Simulation summary

r2SCAN+SOC run on SnGe5N8 (F-43m), +0.8% biaxial strain in the (001) plane finished: calculated smallest valence-to-conduction band gap at the same k-point = 2.131 eV
hybrid DFT (HSE06) run on BeNa₂SnS₄ (#82) finished: calculated smallest valence-to-conduction band gap at the same k-point = 3.446 eV
hybrid DFT (HSE06) run on RbAgH₂Cl₄ (#23), in the RbAgH₂Br₄ lattice finished: calculated smallest valence-to-conduction band gap at the same k-point = 4.837 eV
DD-PBE0 run on rhombohedral barium titanate finished: calculated smallest valence-to-conduction band gap at the same k-point = 4.112 eV; vs experimental value: BaTiO3 (tetragonal, P4mm): smallest direct gap = 3.13 eV (single crystal, 298 K, from k^2 extrapolation, optical absorption edge)
hybrid DFT (HSE06) run on cesium bromide (#194), in the CsI lattice finished: calculated smallest valence-to-conduction band gap at the same k-point = 4.938 eV; vs experimental value: unstrained CsBr (Pm-3m): band gap = 7.3 eV
DFT (r2SCAN) run on cadmium oxide (#160), +1% strain applied along the [0001] axis (remark: doubtful: the gap is so narrow that the bands may be crossed or inverted) finished: calculated smallest valence-to-conduction band gap at the same k-point = 0.116 eV; vs experimental value: unstrained CdO (rocksalt, Fm-3m): smallest direct gap = 2.3 eV (optical band gap)
HSE06+D3(BJ) run on InSbS₃ (#12), (100) biaxial strain, ε∥ = +1%, ε⊥ = 0 finished: calculated smallest valence-to-conduction band gap at the same k-point = 1.835 eV, strain energy Es = 1.931 meV/atom, mean in-plane stress (negative in compression) = 1.299 GPa
hybrid DFT (HSE06) run on gamma-magnesium orthosilicate, +3% strain along [111], no Poisson relaxation finished: calculated smallest valence-to-conduction band gap at the same k-point = 6.630 eV; vs experimental value: unstrained Mg2SiO4 (forsterite, Pnma): band gap = 8.8 eV (298 K, approximate value)
DD-RSH-CAM run on Cs₂ScGaTe₄ (#5) finished: calculated smallest valence-to-conduction band gap at the same k-point = 3.412 eV
hybrid DFT (HSE06) run on wurtzite zinc telluride (#186) finished: calculated smallest valence-to-conduction band gap at the same k-point = 2.192 eV; vs experimental value: ZnTe (P63mc): band gap = 2.3 eV (nanostructure, micro-photoluminescence of single nanowires at room temperature)
GW (G₀W₀@r2SCAN) run on ZrAuIn (#216) finished: calculated smallest valence-to-conduction band gap at the same k-point = 0.986 eV
DD-PBE0 run on BaAl₂B₂O₇ (#155) finished: calculated smallest valence-to-conduction band gap at the same k-point = 6.040 eV; vs experimental value: optical gap = 6.19 eV
QSGW run on rutile germanium dioxide finished: calculated smallest valence-to-conduction band gap at the same k-point = 5.284 eV; vs experimental value: band gap = 4.68 eV (rutile)
r2SCAN0 run on cinnabar-type mercury telluride, shear strain of +1.2% between the [11-20] and [0001] directions finished: calculated smallest valence-to-conduction band gap at the same k-point = 2.209 eV; vs experimental value: unstrained HgTe (zincblende, F-43m): band gap = 0.0 eV (298 K, zero-gap, direct)
LDA+SOC run on Al₂AsSb (#156) (remark: doubtful: the gap is so narrow that the bands may be crossed or inverted) finished: calculated smallest valence-to-conduction band gap at the same k-point = 0.089 eV
DSH run on rhombohedral Ba₂BiTaO₆, P = 15 GPa finished: calculated smallest valence-to-conduction band gap at the same k-point = 3.951 eV; vs experimental value: Ba2BiTaO6 (R-3): band gap = 3.2 eV (film, 40 nm, optical absorption)
DFT (r2SCAN) run on Be₂AgGaSe₄ (#121) finished: calculated smallest valence-to-conduction band gap at the same k-point = 2.155 eV
GW (G₀W₀@r2SCAN) run on BaSr₅Si₂O₁₀ (#42), (001) plane strained biaxially by -3.6% finished: calculated smallest valence-to-conduction band gap at the same k-point = 5.720 eV
r2SCAN+SOC run on LiThNSe (#166) finished: calculated smallest valence-to-conduction band gap at the same k-point = 2.228 eV
hybrid DFT (HSE06) run on CdAl₄Sb₄Se (#160) finished: calculated smallest valence-to-conduction band gap at the same k-point = 1.516 eV, hole effective mass (harmonic mean over directions) = 0.230 m0
SCAN run on SrSc₂HfO₆ (#146) finished: calculated smallest valence-to-conduction band gap at the same k-point = 5.151 eV
DFT (LDA) run on zinc selenide (#160) finished: calculated smallest valence-to-conduction band gap at the same k-point = 1.246 eV; vs experimental value: ZnSe (F-43m): band gap = 2.8 eV (0 K)
DFT (LDA) run on NaInSnF6 (P312) finished: calculated smallest valence-to-conduction band gap at the same k-point = 2.400 eV
hybrid DFT (HSE06) run on NaAgTe (#216) finished: calculated smallest valence-to-conduction band gap at the same k-point = 1.421 eV
hybrid DFT (HSE06) run on NaAlSe2 (I4/mcm) finished: calculated smallest valence-to-conduction band gap at the same k-point = 3.648 eV
DFT (PBEsol) run on calcium gallate (#63), in the CaIn₂O₄ lattice finished: calculated smallest valence-to-conduction band gap at the same k-point = 1.387 eV
HISS run on CsLiPdH₂ (#107) finished: calculated smallest valence-to-conduction band gap at the same k-point = 1.292 eV
DFT (r2SCAN) run on Ga8PAs6Sb (R3m) (remark: doubtful: the gap is so narrow that the bands may be crossed or inverted) finished: calculated smallest valence-to-conduction band gap at the same k-point = 0.111 eV
M06-2X run on Cu₂InBSe₄ (#82) finished: calculated smallest valence-to-conduction band gap at the same k-point = 4.611 eV
CAM-B3LYP run on LuScB₂O₆ (#148), +1% strain along [0001], no Poisson relaxation finished: calculated smallest valence-to-conduction band gap at the same k-point = 9.914 eV, strain energy Es = 0.661 meV/atom, tension-positive uniaxial stress = 1.969 GPa
DSH+SOC run on ZnCd₄S₂Se₃ (#160) finished: calculated smallest valence-to-conduction band gap at the same k-point = 1.833 eV
hybrid DFT (HSE06) run on Cd4Se2STe (Pm) finished: calculated smallest valence-to-conduction band gap at the same k-point = 1.147 eV